Computed values

Crystal & Space group & Case & Functional & Result & measured \\
\hline
β-Li$_{3}$PO$_{4}$ & - & - & DFT-HSE06 & theoretical VBM–CBM gap 8.01 eV & Li3PO4 (Pnma): optical gap 8.16 eV (single crystal, 293 K, optical absorption edge at K = 100 cm-1) \\
Cr5GaGe2 & I4/mcm & no spin & DFT-r2SCAN & ρ 7.92 g/cm^3; cohesion energy 3.32 eV per atom; electronic density of states at the Fermi level N(E$_{F}$) 0.867 per eV per atom & - \\